Computed values

[rev-vdW-DF2] trigonal Nb₂Si₆C₅Ge₃ (No. 156): volume = 14.2 Å3/atom
[PET-OMat-S (machine-learned potential)] tetragonal Co₆FeMn (No. 123), +1.2% (100) biaxial strain: volume = 10.4 Å3/atom
[r2SCAN meta-GGA] monoclinic K₆Si₂O₇ (No. 14), +4.5% (100) biaxial strain: volume = 17.9 Å3/atom [experiment: unstrained K6Si2O7 (P21/c): volume 17.05 Å³/atom (diffraction)]
[MACE-MPA-0 (machine-learned potential)] polar orthorhombic ZrO₂, uniaxial [001] strain of -0.8%: volume = 11.8 Å3/atom [experiment: unstrained ZrO2 (Pca21): volume 11.28 Å³/atom (diffraction)]
[DFT (PBE)] tetragonal PbPt₆Sb (No. 123): volume = 17.3 Å3/atom
[DFT (PBEsol)] tetragonal SnSi₃ (No. 115), +2% (110) biaxial strain: volume = 23.7 Å3/atom
[PET-OMat-S (machine-learned potential)] hexagonal close-packed Zn (remark: doubtful: it relaxed to a cell whose proportions differ from the given one's by over 8%): volume = 15.1 Å3/atom [experiment: volume 15.21 Å³/atom (diffraction)]
[r2SCAN meta-GGA] orthorhombic AlCu₆Ge (No. 25): volume = 12.2 Å3/atom